DFT (PBE) predicts that orthorhombic Hf2TiO6 (space group Immm, no. 71) (at 4 GPa) has a calculated bandgap of 1.72 eV.
r2SCAN meta-GGA predicts that Fe5Pd (space group P-3m1) (remark: not the ground state) has a calculated bandgap of 0.00 eV.
DFT-LDA predicts that rhombohedral CdHgAsI (space group R3m, no. 160) ((0001)-plane biaxial strain: -3%) has a calculated bandgap of 0.00 eV.
DFT (PBEsol) gives rhombohedral ordered AlP0.5As0.5 (space group R3m, no. 160) ((11-20)-plane biaxial strain: +2.25%) a calculated bandgap of 1.09 eV.
DFT (PBEsol) predicts that rhombohedral LiAlPCl (space group R3m, no. 160) (in the unit cell of LiAlPBr) has a calculated bandgap of 0.00 eV.
DFT (PBEsol) predicts that cubic CsRbO (space group F-43m, no. 216) has a calculated bandgap of 1.60 eV.
HSE06 hybrid DFT predicts that monoclinic Pb3Ti2SnO9 (space group Pm, no. 6) has a calculated bandgap of 3.48 eV.
DFT (PBE) gives monoclinic NbVW2 (space group Cm, no. 8) a calculated bandgap of 0.00 eV.
r2SCAN meta-GGA gives cubic ZrNbN2 (space group Fd-3m, no. 227) a calculated bandgap of 0.00 eV.
PBE0@PBE predicts that rhombohedral In2O3 ((0001) in-plane biaxial strain of +3%, no out-of-plane cell relaxation) has a calculated bandgap of 2.86 eV. Experiment gives unstrained In2O3 (corundum type, R-3c) a band gap of 3.0 eV (approximate).
GW (G₀W₀@PBE) predicts that PbSiC2 (space group P3m1) (-1.5% biaxial strain in the (10-10) plane) has a calculated bandgap of 1.21 eV.
DFT (PBE) predicts that hcp Cd (at 2 GPa) has a calculated bandgap of 0.00 eV. In the lab, Cd (P63/mmc) at ambient pressure shows a band gap of 0 eV (a metal, no gap).
HSEsol gives rhombohedral ScInGa2O6 (space group R3, no. 146) a calculated bandgap of 4.10 eV.
HSE06@PBE gives α-Ga2O3 (space group R-3c) (+2.4% uniaxial strain along [11-20]) a calculated bandgap of 4.23 eV. In experiments on unstrained Ga2O3 (α, corundum, R-3c), the band gap is 5.1 eV.
DFT (PBEsol) predicts that monoclinic Pb2TeSeO6 (space group Pm, no. 6) (under uniaxial strain of -2% in the [010] direction) has a calculated bandgap of 2.50 eV.
GW (G₀W₀@PBE) predicts that trigonal Zn3SeTe2 (space group P3m1, no. 156) has a calculated bandgap of 1.05 eV.
r2SCAN meta-GGA gives h-BN (space group P63/mmc) (-1% uniaxial strain along [11-20]) a calculated bandgap of 4.17 eV. Measurements on unstrained BN (h-BN, P63/mmc) find a band gap of 5.97 eV (approximate).
DFT (PBEsol) gives layered perovskite Sr2MoO4 (space group I4/mmm, no. 139) ((001)-plane biaxial strain: +3%) a calculated bandgap of 0.00 eV. Experimentally, unstrained Sr2MoO4 (I4/mmm) has a band gap of 0 eV (a metal, no gap).
DFT (PBEsol) predicts that monoclinic Ti3VO8 (space group C2/m, no. 12) ((100)-plane biaxial strain: -0.75%) has a calculated bandgap of 0.00 eV.
DFT (PBE) gives orthorhombic CaFeOS (space group Cmc21, no. 36) (at 2 GPa) a calculated bandgap of 0.00 eV. Experimentally, CaFeOS (polar hexagonal layered, CaZnOS type, P63mc) at ambient pressure has a band gap of 1.43 eV (powder, diffuse reflectance UV-visible spectroscopy).
r2SCAN meta-GGA predicts that Hf2ZrNbO8 (space group Pmm2) (+1.6% biaxial strain in the (001) plane) has a calculated bandgap of 0.00 eV.
DFT-LDA predicts that hexagonal TaCu (space group P-6m2, no. 187) has a calculated bandgap of 0.00 eV.
HSE06 hybrid DFT gives a 2D form of ordered TiS1.5Se0.5 (in the unit cell of Hf2S3Se) a calculated bandgap of 1.37 eV.
DFT (PBE) predicts that rhombohedral Ba3Cu3SiGe2 (space group R32, no. 155) has a calculated bandgap of 0.00 eV.
DFT (PBEsol) predicts that Cs2NaSbCl6 double perovskite has a calculated bandgap of 2.96 eV.
HSE06@PBE gives orthorhombic NaLi2F3 (space group Immm, no. 71) (at 4.5 GPa) a calculated bandgap of 10.27 eV.
GW (G₀W₀@PBE) predicts that tetragonal TaO2F (space group P4/mmm, no. 123) has a calculated bandgap of 2.91 eV. Experimentally, TaO2F (perovskite-type with empty A site, Pm-3m) has a band gap of 4.1 eV (powder, diffuse reflectance).
revPBE predicts that tetragonal KLaRuO4 (space group I4mm, no. 107) ((001)-plane biaxial strain: +1.5%) has a calculated bandgap of 0.00 eV.
PBE0 predicts that cubic C (space group Ia-3, no. 206) has a calculated bandgap of 4.32 eV. In experiments on C (phase not stated), the band gap is 5.47 eV (300 K).
r2SCAN+rVV10 predicts that rhombohedral ordered In0.75Al0.25P (space group R3m, no. 160) has a calculated bandgap of 1.53 eV. Experimentally, In0.75Al0.25P (alloy, P63mc) has a band gap of 2.05 eV (nanostructure, 300 K, cathodoluminescence).
HSEsol predicts that Zn2SSe (space group R3m) has a calculated bandgap of 2.35 eV.
HSE06@PBE predicts that rhombohedral ordered NaTa0.5Nb0.5O3 (space group R3, no. 146) ((0001)-plane biaxial strain: +1%) has a calculated bandgap of 4.61 eV.